Computed values

Within Boltzmann equation in PET-MAD, on a structure that the potential relaxed and DFT didn't, NaInSe2 [R-3m] (temperature: 300) is found to have a mean lattice thermal conductivity at 300 K by the Boltzmann equation in a learned potential of 1.98 W/(m K), a lattice thermal conductivity in its best direction at 300 K by the Boltzmann equation in a learned potential of 2.39 W/(m K), a lattice thermal conductivity in its worst direction at 300 K by the Boltzmann equation in a learned potential of 1.16 W/(m K), a ratio of the best direction's lattice thermal conductivity to the worst's at 300 K by the Boltzmann equation in a learned potential of 2.06, a mean lattice thermal conductivity with one isotope of each element at 300 K by the Boltzmann equation in a learned potential of 1.99 W/(m K) and a mean width of the phonons, as a share of their frequency, at 300 K by the Boltzmann equation in a learned potential of 3.51 %. Within r2SCAN, the (201) surface of PtGa [P213] is found to have a surface energy of 1.34 J/m2. Within Boltzmann equation in r2SCAN+rVV10, SnONH [C2/m] (temperature: 300) is found to have a mean lattice thermal conductivity at 300 K by the Boltzmann equation in r2SCAN of 38.00 W/(m K), a lattice thermal conductivity in r2SCAN with dispersion forces at 300 K in the worst direction of 11.37 W/(m K), a ratio of the best direction's lattice thermal conductivity to the worst's at 300 K by the Boltzmann equation in r2SCAN of 4.62, a mean width of the phonons, as a share of their frequency, in r2SCAN with dispersion forces at 300 K of 1.0 % and a share of the lattice thermal conductivity that is tunnelling between modes at 300 K by the Boltzmann equation in r2SCAN of 0.60 %. ZrI2 [P63/mmc] was studied in HSE06, where its calculated band gap equals 0.83 eV. In experiments on ZrI2 (α (β-MoTe2 type), P21/m), the band gap is 0.1 eV (approximate, electrical). delta′-NbN [P63/mmc] was studied in r2SCAN, where its volume equals 10.7 Å³/atom. In experiments on it, the volume is 10.55 Å³/atom (diffraction). Within HSE06, TlAlTe2 [I4/mcm] is found to have a calculated band gap of 1.09 eV. Within r2SCAN, mazorite (Ba3P2O8) is found to have a bulk modulus of 80 GPa. Within r2SCAN, the (100) surface of NiCaC [P42/mmc] is found to have a work function of 1.69 eV. Within r2SCAN, Al2PtLi [Fm-3m] is found to have a volume of 13.8 Å³/atom. In the lab, it shows a volume of 13.44 Å³/atom (diffraction). Within r2SCAN, Zr7Al [Fm-3m] is found to have a magnetic moment of 0.00 μB/atom. Within r2SCAN, ordered InAs0.5P0.5 [P-4m2] (temperature: 300) is found to have a lattice thermal conductivity along c at 300 K by the Boltzmann equation in r2SCAN of 40.08 W/(m K). PtPdS2 [P42/m] was studied in r2SCAN, where its formation energy equals -0.49 eV/atom.